DFT results

HSE06 gives coesite (SiO2) (C2/c) (-2.4% uniaxial strain along [001]) a volume of 11.4 Å³ per atom. Experimentally, unstrained SiO2 (C2/c) has a volume of 11.45 Å³/atom (diffraction).
HSE06 gives ZrO2 (Pca21) (-3% biaxial strain in the (010) plane) a mean electron mass of 1.59 electron masses.
LDA gives hexagonal Ti2FeN (P6_3/mmc) a net moment of 0.00 μB per atom.
HSE06 gives tetragonal ZnSc2GeN4 (I-42m) a calculated band gap of 3.35 eV.
HSE06 predicts that triclinic CdAuF5 (P-1) has a lattice constant a of 4.204 Å, a lattice constant b of 5.290 Å, a lattice constant c of 5.903 Å, a density of 5.464 g/cm³, a mean distance to the nearest neighbour of 1.971 Å and a shortest distance from Au to its first shell of neighbours of 1.916 Å.
optB88-vdW gives trigonal W2MoSiC4 (P3m1) (P3m1 order with 10% unlike pairs) a density of states within about 0.4 eV of the Fermi level of 0.527 states/eV per atom.
MACE-MPA-0 (machine-learned potential) predicts that Pd2AuBi4 (R-3m) (at 3 GPa) has a volume of 24.7 Å³ per atom.
r2SCAN-L gives cubic CaSc2O4 (Fd-3m) a calculated smallest direct gap of 4.156 eV.
PET-OMat-S (machine-learned potential) gives monoclinic Nb2TaSiGe5 (C2) (+2.4% biaxial strain in the (001) plane) an energy relative to the unstrained cell of 14.26 meV/atom and a mean in-plane stress, positive in tension of 5.672 GPa.
MACE-MPA-0 (machine-learned potential) predicts that rhombohedral Nb4W2CoAg (R-3m) has an elastic constant C44 of 44.80 GPa, a Poisson's ratio (Hill average) of 0.381, a longitudinal speed of sound in a polycrystal of 4.693 km/s, a transverse speed of sound in a polycrystal of 2.055 km/s and an elastic Debye temperature of 270.2 K.
r²SCAN gives trigonal CuNiAl (P3m1) a volume of 12.3 Å³ per atom.
SG4 gives tetragonal CaZnSb2 (I4/mmm) an energy of formation of -0.51 eV per atom.
HSE06+D3(BJ) gives monoclinic C8H18N2O4 (C2/m) (at 2 GPa) a calculated smallest direct gap of 6.826 eV.
PET-OMAD-S+D3(BJ) (machine-learned potential) predicts that triclinic Hf3PtSe8 (P-1) (P-1 order) has an energy of formation of -1.00 eV per atom.
rVV10 predicts that triclinic C38H52N2Se2 (P-1) has an energy of formation of -0.14 eV per atom.
MACE-MPA-0 (machine-learned potential) predicts that Fe5RhPt2 (P3m1) has an energy of formation of 0.03 eV per atom.